{"compound": "LiPd2Cu9", "space_group": "P-3m1, #164", "method": "DFT-r2SCAN", "density of states within about 0.4 eV of the Fermi energy [states/eV per atom]": 0.301, "arithmetic mean of the Voigt and Reuss shear moduli [GPa]": 49.88, "E_VRH [GPa]": 134.2, "max. Γ phonon freq. (computed cell) [cm^-1]": 406.6, "PdCu3–LiCu3 mixing energy (Pm-3m endmembers as reference) [meV atom⁻¹]": -8.702, "Poisson's ratio (Voigt–Reuss–Hill average)": 0.346}
{"compound": "Pt3Rh", "space_group": "Pm-3m, #221", "method": "DFT-r2SCAN", "density of states within about 0.4 eV of the Fermi energy [states/eV per atom]": 1.533, "max. Γ phonon freq. (computed cell) [cm^-1]": 211.9}
{"compound": "AlB2-type NbB2", "space_group": "P6/mmm", "method": "optB88-vdW", "density of states within about 0.4 eV of the Fermi energy [states/eV per atom]": 0.368}
{"compound": "Ti4Bi2Sb5As", "space_group": "Amm2", "system": "+1.2% biaxial strain in the (010) plane", "method": "r2SCAN+D3(BJ)-ATM", "density of states within about 0.4 eV of the Fermi energy [states/eV per atom]": 0.391, "energy relative to the unstrained structure [meV atom⁻¹]": 3.525, "direction-averaged in-plane stress σip (positive for tension) [GPa]": 2.215}
{"compound": "Si2GeC", "space_group": "P-4m2, #115", "method": "DFT-HSE06", "density of states within about 0.4 eV of the Fermi energy [states/eV per atom]": 0.099}
{"compound": "Ti4Zn", "space_group": "I4/mmm, #139", "method": "DFT-HSE06", "remark": "doubtful: it relaxed to a cell whose proportions differ from the given one's by over 8%", "density of states within about 0.4 eV of the Fermi energy [states/eV per atom]": 0.775}
{"compound": "Sn2WMoSe8", "space_group": "P3m1", "method": "DFT (LDA)", "density of states within about 0.4 eV of the Fermi energy [states/eV per atom]": 0.257}
{"compound": "ZrTa2Rh9", "space_group": "P-3m1, #164", "system": "under uniaxial strain of +1% in the [11-20] direction", "method": "vdW-DF3-opt2", "density of states within about 0.4 eV of the Fermi energy [states/eV per atom]": 0.706}
{"compound": "HfRh3", "space_group": "R-3m, #166", "method": "optPBE-vdW", "density of states within about 0.4 eV of the Fermi energy [states/eV per atom]": 0.951}
{"compound": "ZrPdAl", "space_group": "Imma, #74", "method": "optB88-vdW", "remark": "doubtful: a missing or small moment may come from starting with too little spin, or none", "density of states within about 0.4 eV of the Fermi energy [states/eV per atom]": 0.980}
{"compound": "hcp Al", "space_group": "P6_3/mmc, #194", "lab value": "Al (Fm-3m): plasma energy = 14.76 eV (Drude parameter), plasma energy = 14.98 eV, product of resistivity and mean free path = 7.6 10⁻¹⁶ Ω m² (single crystal, by Fuchs' model, residual resistivity against thickness)", "method": "DFT-PBEsol", "density of states within about 0.4 eV of the Fermi energy [states/eV per atom]": 0.415, "free-carrier plasma energy averaged over all directions [eV]": 12.79, "ab-plane unscreened plasma frequency [eV]": 12.43, "unscreened plasma frequency along c [eV]": 13.50, "directionally averaged resistivity–mean free path product [10⁻¹⁶ Ω m²]": 4.738, "in-plane ρλ product [10⁻¹⁶ Ω m²]": 4.990}
{"compound": "GeTe", "space_group": "R-3m, #166", "method": "optB88-vdW", "density of states within about 0.4 eV of the Fermi energy [states/eV per atom]": 0.108}
{"compound": "Mn4Ru2AlGa5", "space_group": "I4mm, #107", "method": "DFT-PBEsol", "remark": "not the ground state; doubtful: it relaxed to a cell whose proportions differ from the given one's by over 8%", "density of states within about 0.4 eV of the Fermi energy [states/eV per atom]": 0.735, "spin polarisation in the vicinity of the Fermi level [%]": -45.56, "arithmetic mean of the Voigt and Reuss shear moduli [GPa]": 64.35, "E_VRH [GPa]": 171.5, "max. Γ phonon freq. (computed cell) [cm^-1]": 323.7, "maximum spin magnetic moment on a single atom [μ_B]": 2.113}
{"compound": "Zr3CuAu5Al3", "space_group": "Imm2", "method": "r2SCAN+rVV10", "density of states within about 0.4 eV of the Fermi energy [states/eV per atom]": 0.282}
{"compound": "Cr2MoFe", "space_group": "R-3m, #166", "method": "WC", "density of states within about 0.4 eV of the Fermi energy [states/eV per atom]": 1.125, "maximum spin magnetic moment on a single atom [μ_B]": 1.918}
{"compound": "CV2", "space_group": "P-3m1, #164", "method": "OFR2", "density of states within about 0.4 eV of the Fermi energy [states/eV per atom]": 0.559}